First-principles data

CaF2-type cobalt disilicide by GFN1-xTB (tight binding) → volume 14 A^3/atom [expt.: volume 12.87 Å³/atom (diffraction)]
CaLaIrCu (space group Amm2) by r²SCAN → e-ph coupling constant 0.308, mean free path of electrons at 300 K 7.312 nm
Ba3HfZr2O9 (space group P-3m1), +2.25% shear strain between [0001] and [11-20] by MACE-MPA-0 (machine-learned potential) → strain energy per atom 2.311 meV atom⁻¹, stress in shear 2.160 GPa
V2NSb (space group P63/mmc) by PET-OMAD-S (machine-learned potential) → formation energy from the elements -0.7 eV atom⁻¹
Cu2B2S3Se (space group C2), -1% biaxial strain in the (001) plane by HSE06 → calculated VBM–CBM gap 2.6 eV
CdMg3SeTe3 (space group P3m1) by DSH → calculated smallest valence-to-conduction band gap at the same k-point 2.775 eV
η-AuSn4 (space group Ccce), -0.8% uniaxial strain along [001] by r²SCAN → density of states within about 0.2 eV of the Fermi energy 0.406 states/eV per atom, strain energy per atom 0.461 meV atom⁻¹, applied uniaxial stress (σ > 0 for tension) -0.621 GPa
LiCd2GaTe4 (space group I-42m) by DD-RSH-CAM → calculated smallest valence-to-conduction band gap at the same k-point 2.325 eV
Y2ZnIn (space group P4/mmm), -2.4% uniaxial strain along [001] by HSE06 → calculated VBM–CBM gap 0.0 eV
Cd2ICl3 (space group Cm) by r²SCAN+rVV10 → conduction-band effective mass 0.35 m₀
Hf3TaN (space group Pm-3m) by LDA → ν (Hill average) 0.266, longitudinal sound velocity vl (polycrystalline) 4.788 km/s, polycrystalline transverse sound velocity 2.704 km/s, ΘD (elastic) 350.6 K
InB3N2Sb2 (space group P-4m2) by PET-MAD-S 1.6 (machine-learned potential) → volume 14 A^3/atom
Ag2SbOF5 (space group Imm2) by AM05 → calculated VBM–CBM gap 1.2 eV
Be5STe4 (space group R3m), +2% biaxial strain in the (10-10) plane, other dimensions held by r²SCAN → softest optical mode frequency at q = 0 (negative if unstable) 48.42 cm-1
Ta2Mo3 (space group R-3m) by r²SCAN → softest optical mode frequency at q = 0 (negative if unstable) 154.2 cm-1
tetragonal calcium chloride by B3PW91 → calculated smallest valence-to-conduction band gap at the same k-point 7.261 eV [expt.: CaCl2 (Pnnm): band gap 10.5 eV (single crystal, XPS and quantum yield)]